DFT results

At the DFT (r2SCAN) level, MoNb [#221] shows a mean density of states in a window of roughly ±0.2 eV centred on E_F of 0.551 states/eV per atom and a mean Fermi velocity ⟨v_F⟩ of 8.780 10⁵ m/s.
At the PBEsol+DMFT level, a nickel substitutional on selenium (site 1 of 3) in hafnium triselenide [#11] (site fraction 1/24) shows a largest screened d-shell local moment in the paramagnetic phase of 0.000 μ_B and a max. d-shell μ_inst of 0.635 μ_B.
At the DFT (PBEsol) level, a (110) thin film of IrMoTaTi (thickness: approx. 9 Å) shows a calculated electronic band gap of 0.0 eV.
At the DFT (PBEsol) level, FeSi4As2P2 [#1] shows a volume per atom of 17 Å³/atom.
According to hybrid DFT (HSE06), a copper substitutional on magnesium (site 3 of 3) in Zn2Cd2Mg3O7 [#8] (site fraction 1/9) has a calculated widest band gap in the vicinity of the Fermi level of 2.283 eV, a calculated gap between the highest occupied and lowest unoccupied levels of 2.283 eV, a total magnetic moment per cell of 1 μ_B and a largest on-site spin moment of 0.762 μ_B.
At the DFT (PBEsol) level, the (10-10) Sn6CuCo surface [#148] (t_film = 7.0 Å) shows a nearest-neighbor distance averaged over all atoms of 2.576 angstrom, a film thickness t from the outermost nuclear positions of 6.276 angstrom and a shortest nearest-neighbor distance of 2.495 angstrom.
At the PET-OMAD-S (machine-learned potential) level, ordered Ga2Se1.5Te1.5 [#8] shows a compression modulus of 27 GPa.
According to DFT (PBEsol), an indium substitutional on thallium in TiTl2LiCl6 [#148] (site fraction 1/8) has a mean density of states in a window of roughly ±0.4 eV centred on E_F of 0.398 states/eV per atom, a near-E_F spin polarization of 97.73 %, a total magnetic moment per cell of 4 μ_B and a largest on-site spin moment of 0.831 μ_B.
At the r2SCAN+SOC level, neutral antisite tin on the hafnium sublattice (site 1 of 2) in SnTaHf2S8 [#156] (pure-element reservoirs, 48-atom supercell) (remark: doubtful: it includes the strain energy of another functional's geometry) shows a defect formation energy of 4.5 eV.
According to PET-OMat-S (machine-learned potential), PdAu2Zn2 [R-3m] has a C44 of 36.60 GPa, a Poisson's ratio (Voigt–Reuss–Hill average) of 0.393, a longitudinal wave speed c_L in a polycrystal of 3.492 km s⁻¹, a polycrystalline shear wave velocity of 1.466 km s⁻¹ and a Θ_D (elastic) of 196.0 K.
According to DFT (r2SCAN), Ni2Cu3Ag4 [#12] has a mean bond length at the Cu site for 8-fold coordination of 2.480 angstrom and a mean bond length at the Ni site for 8-fold coordination of 2.564 angstrom.
At the DFT (r2SCAN) level, a carbon substitutional on germanium (site 2 of 4) in SnSi2Ge3 [#115] (site fraction 1/12) shows a substitution energy of 1.9 eV.
According to rev-vdW-DF2, MoWVSe6 [Cm] has a formation energy per atom of -0.6 eV/atom.
At the DFT (PBEsol) level, Sr3MnN3 [P63/m] shows a unit-cell parameter a of 7.596 angstrom, a c lattice constant of 5.183 angstrom, a D_calc of 4.614 g cm⁻³, a nearest-neighbor distance averaged over all atoms of 2.108 angstrom and a shortest nearest-neighbor distance of 1.714 angstrom. In the lab, Sr3MnN3 (P63/m) shows a = 7.642 Å.
According to hybrid DFT (HSE06), a zinc substitutional on manganese in MnYGe [#62] (site fraction 1/8) has a mean density of states in a window of roughly ±0.4 eV centred on E_F of 0.430 states/eV per atom, a near-E_F spin polarization of -7.78 %, a total magnetic moment per cell of 2.616 μ_B and a largest on-site spin moment of 4.103 μ_B.
At the DFT (PBEsol) level, a (110) film of TiNb (about 10 Å thick) shows a mean density of states in a window of roughly ±0.2 eV centred on E_F of 1.629 states/eV per atom.
At the HISS level, a (0001) thin film of In3Ti4 (~12 Å thick ({0001} of the parent hexagonal lattice), outermost In replaced by Zn) shows a work function Φ of 4.0 eV.
At the HISS level, Ru substituting for Ag in delafossite AgAlO2 [R-3m] (1 in 7) (remark: doubtful: the cell isn't fully relaxed) shows a calculated widest band gap in the vicinity of the Fermi level of 1.490 eV, a calculated gap between the highest occupied and lowest unoccupied levels of 1.490 eV, a total magnetic moment per cell of 3 μ_B and a largest on-site spin moment of 1.817 μ_B. Experimentally, undoped AgAlO2 (3-layer polytype, R-3m) has a band gap of 3.2 eV (powder, diffuse reflectance).
At the BEEF-vdW level, NiPt [P2/m] (remark: doubtful: it includes the strain energy of another functional's geometry) shows a formation energy per atom of -0.1 eV/atom. Measurements on NiPt (P4/mmm) find a formation enthalpy of -19 kJ/mol, or -0.096 eV/atom (298 K, calorimetry).
According to AM05, a cobalt substitutional on gold (site 4 of 4) in In2CuAu9 [#123] (site fraction 1/18) (remark: doubtful) has a total magnetic moment per cell of 1.424 μ_B.
At the PET-OMat-S (machine-learned potential) level, GaCuMn [#187] shows a minimum optical phonon frequency ω_min at the Γ point (imaginary modes negative) of 43.44 cm^-1.
According to DFT (LDA), the (100) surface of ZrIn2Al [I4/mmm] (4.1 Å film) (remark: doubtful) has a mean density of states in a window of roughly ±0.2 eV centred on E_F of 0.772 states/eV per atom.
According to DFT (r2SCAN), Hf2Sb [#69] has a D_calc of 12.14 g cm⁻³, a nearest-neighbor distance averaged over all atoms of 2.895 angstrom and a mean bond length at the Sb site for 9-fold coordination of 2.963 angstrom.
At the MACE-MPA-0+D3(BJ) (machine-learned potential) level, NbYN2O [#46] shows a formation energy per atom of -1.9 eV/atom.